Calculated properties

Q: What does rSCAN give for NbRuCu4 (F-43m) (remark: doubtful: it includes the strain energy of another functional's geometry)?
A: The formation energy from the elements is 0.0 eV/atom.

Task: estimate the SOGGA11-X result for SrGeNb2O8 (C2/m) (-1% (001) biaxial strain).
Answer: computed minimum direct energy gap 8.109 eV

Task: estimate the WC result for MgBePb2P4 (I-4) (remark: doubtful: it includes the strain energy of another functional's geometry).
Answer: formation energy from the elements -0.1 eV/atom

Q: What does PBEsol give for K2H2Se (C2/c)?
A: The formation energy from the elements is -0.7 eV/atom.

Q: What does MS2 give for CsRbTe (F-43m)?
A: The formation energy from the elements is -1.1 eV/atom.

Q: What does LDA give for Ca2MgNSb (P4/mmm)?
A: The lowest ω_opt(Γ) (< 0 if imaginary) is 90.81 cm⁻¹.

Q: What does PBEsol give for LaRuSn3 (I4mm)?
A: The density of states within about 0.2 eV of the Fermi energy is 0.414 states/eV per atom, the G_VRH is 31.04 GPa, the Hill-averaged Young's modulus is 83.19 GPa, the C11 is 141.3 GPa, the C12 is 51.82 GPa and the C13 is 66.22 GPa.

Q: What does PBEsol give for Zr2CS MAX phase (P63/mmc) (+3% biaxial strain in the (10-10) plane, other dimensions held)?
A: The λe-ph is 0.150 and the electronic mean free path ℓ at room temperature is 18.96 nm.

Q: What does HSE06 give for FeNbO4 (Pnc2) (remark: not the ground state)?
A: The density is 5.414 g/cm^3, the mean nearest-neighbour distance is 1.915 Å, the a-axis length is 4.967 Å, the lattice parameter b is 4.672 Å, the lattice constant c is 5.624 Å and the average nearest-neighbor distance at the 6-coordinate Fe site is 2.032 Å.

Task: estimate the PBEsol result for HfNb2N3 (P-6m2) (remark: without LO-TO splitting).
Answer: highest phonon wavenumber at q = 0 (without LO–TO splitting) 652 cm⁻¹

Task: estimate the LDA result for Sr6SnSiO2 (Fm-3m) (remark: doubtful: it includes the strain energy of another functional's geometry).
Answer: energy of mixing ΔE_mix (reference states: Sr3SnO and Sr3SiO, both in space group Pm-3m) 3.795 meV/atom

Q: What does PBEsol give for MgZn5S3Se3 (P3m1) (+1.2% (0001) biaxial strain)?
A: The computed band gap is 1.6 eV.

Q: What does vdW-DF2 give for Li5Br4F (R-3m)?
A: The formation energy from the elements is -2.0 eV/atom.

Q: What does B3PW91 give for GeSi2 (P-3m1)?
A: The computed band gap is 1.6 eV.

Q: What does LDA give for L10 NiFe ([001], [100] shear strain component = +1.2%)?
A: The net spin moment is 1.5 μB per atom.
Experimentally, unstrained Fe0.5Ni0.5 (alloy, Fm-3m) has a saturation moment per atom of 1.65 μB (magnetisation).

Task: estimate the PBEsol result for ZnTe (+0.8% [111] uniaxial strain).
Answer: cell volume per atom 28 Å^3/atom
Experimentally, unstrained ZnTe (F-43m) has a volume of 28.08 Å³/atom (diffraction).